Calculated properties

When Sn2PbSi5 in Pm (+1.2% biaxial strain in the (001) plane) is calculated with DFT-PBE, the volume is 26.8 Å³/atom.
When GeN8Si3Sn2 in Pm ((010) biaxial strain, ε = -2%) is calculated with PET-OMat-S (machine-learned potential), the volume is 12.4 Å³/atom.
When CdH2O2 in P-3m1 (+1.5% strain applied along the [11-20] axis) is calculated with r²SCAN+rVV10, the volume is 9.8 Å³/atom. In the lab, unstrained CdH2O2 (Cm) shows a volume of 9.85 Å³/atom (diffraction).
We ran DFT-PBEsol on GaAl4As5 in R3m and found that its volume is 22.8 Å³/atom.
When AlAuY in F-43m is calculated with DFT-r2SCAN, the volume is 23.7 Å³/atom.
When AlGa2In3P6 in P3m1 is calculated with PET-OMat-S+D3(BJ) (machine-learned potential), the volume is 22.8 Å³/atom.
We ran DFT-PBE on 4H-Ge in P63/mmc ((0001) biaxial strain, ε = +1%) and found that its volume is 24.4 Å³/atom. In experiments on unstrained Ge (Fd-3m), the volume is 22.63 Å³/atom (298 K, diffraction).
When AlGa2N4Sc in P3m1 ((0001) biaxial strain, ε = +1.2%) is calculated with DFT-PBE, the volume is 12.4 Å³/atom.